DFT results

Task: estimate the HSE06 result for MgHgZnTe3 (Cm).
Answer: calculated band gap 1.64 eV

Q: What does HSE12s give for InGa3N4 (P-4m2)?
A: The calculated band gap is 2.19 eV.
In experiments on InGa3N4 (alloy, P63mc), the band gap is 2.55 eV (film, 105 nm, 295 K, optical transmission).

Q: What does HISS give for MgTi2Rh (P4mm) (at 6 GPa)?
A: The density of states within about 0.2 eV of the Fermi level is 0.366 states/eV per atom and the mean Fermi velocity is 4.153 10⁵ m/s.

Task: estimate the PBEsol result for GeSi9 (Imm2).
Answer: lowest optical phonon at the zone centre (negative if imaginary) 99.05 cm⁻¹, mean lattice thermal conductivity at 300 K 49.51 W/(m K) and mean lattice thermal conductivity at 300 K with a single isotope of each element 53.15 W/(m K)
Experimentally, Si0.9Ge0.1 (alloy, Fd-3m) has a thermal conductivity of 10 W/(m K) (323 K, approximate value, thin film).

Q: What does HSE06 give for TiNiZnIn (F-43m)?
A: The density of states within about 0.2 eV of the Fermi level is 0.392 states/eV per atom, the mean Fermi velocity is 5.381 10⁵ m/s, the shear modulus (Hill average) is 44.50 GPa, the Young's modulus (Hill average) is 119.8 GPa, the elastic constant C11 is 157.8 GPa and the elastic constant C12 is 115.9 GPa.

Q: What does MACE-MPA-0 (machine-learned potential) give for CdTiN2 (R-3m)?
A: The lowest optical phonon at the zone centre (negative if imaginary) is -161.4 cm⁻¹.

Task: estimate the optB86b-vdW result for SnSiO4 (Pnc2).
Answer: hole mass (harmonic mean over directions) 1.938 m_e

Q: What does PET-MAD-S 1.6 (machine-learned potential) give for Ti2ZnPb (P4/mmm)?
A: The lowest optical phonon at the zone centre (negative if imaginary) is 117.1 cm⁻¹.

Q: What does r2SCAN give for La2Ir2Au (Immm)?
A: The density is 12.60 g/cm³, the mean distance to the nearest neighbour is 2.785 Å, the lattice constant a is 4.602 Å, the lattice constant b is 5.831 Å, the lattice constant c is 8.438 Å and the mean distance from the Au site to its 4 nearest neighbours is 2.808 Å.

Q: What does HSE06 give for Ti4PtPd (P4/mmm)?
A: The calculated band gap is 0.00 eV.

Task: estimate the mBEEF result for Lu3As2S (P-3m1).
Answer: formation energy -1.71 eV/atom

Task: estimate the r2SCAN result for rock-salt BaO (Fm-3m) (-1.2% biaxial strain in the (001) plane).
Answer: density 6.067 g/cm³, mean distance to the nearest neighbour 2.739 Å, shortest distance from O to its first shell of neighbours 2.739 Å, longest distance from O to its first shell of neighbours 2.797 Å and strain normal to the (001) plane 0.903 %
In the lab, unstrained BaO (halite type, Fm-3m) shows a density of 6.02 g/cm³.

Task: estimate the PET-MAD-S 1.6 (machine-learned potential) result for MoVAl6 (P4/mmm).
Answer: shear modulus (Hill average) 92.18 GPa, Young's modulus (Hill average) 223.3 GPa, elastic constant C11 216.8 GPa, elastic constant C12 129.6 GPa, elastic constant C13 48.48 GPa and elastic constant C33 273.2 GPa

Q: What does HISS give for TiAgF6 (P-1) (+1.5% biaxial strain in the (001) plane)?
A: The calculated band gap is 3.88 eV.

Q: What does PET-MAD-S 1.6 (machine-learned potential) give for La2AgIn3 (P3m1)?
A: The elastic constant C44 is 41.79 GPa, the Poisson's ratio (Hill average) is 0.271, the longitudinal speed of sound in a polycrystal is 3.768 km/s, the transverse speed of sound in a polycrystal is 2.114 km/s and the elastic Debye temperature is 233.0 K.

Q: What does PET-OMat-S (machine-learned potential) give for AgCuCo2O4 (P-6m2)?
A: The bulk modulus is 158 GPa.

Q: What does PBEsol give for LiRuBr4 (I-4) (remark: doubtful: a missing or small moment may come from starting with too little spin, or none)?
A: The magnetic moment is 0.17 μB/atom.

Q: What does PET-OMat-S (machine-learned potential) give for Lu2PdAg (P4/mmm)?
A: The formation energy is -0.66 eV/atom.

Q: What does PBEsol give for Sc3B4 (Immm)?
A: The elastic Debye temperature is 831.2 K.

Q: What does evGW0@r²SCAN give for MgHgZnCdTe4 (Cm)?
A: The calculated band gap is 1.60 eV.

Q: What does MACE-MPA-0+D3(BJ) (machine-learned potential) give for CaCdZn2S4 (Amm2)?
A: The shear modulus (Hill average) is 9.72 GPa, the Young's modulus (Hill average) is 27.63 GPa, the Poisson's ratio (Hill average) is 0.421, the longitudinal speed of sound in a polycrystal is 4.410 km/s, the transverse speed of sound in a polycrystal is 1.629 km/s and the elastic Debye temperature is 192.7 K.

Q: What does LAK give for Lu4Se3S3 (Pmc21)?
A: The calculated smallest direct gap is 1.399 eV.

Task: estimate the HSE06 result for BaPtIn5 (P4/mmm).
Answer: bulk modulus 52 GPa

Q: What does r2SCAN give for zircon-type LaVO4?
A: The elastic constant C44 is 37.41 GPa, the highest zone-centre vibration of the computed cell is 884.8 cm⁻¹, the Poisson's ratio (Hill average) is 0.362, the longitudinal speed of sound in a polycrystal is 5.962 km/s, the transverse speed of sound in a polycrystal is 2.775 km/s and the elastic Debye temperature is 375.6 K.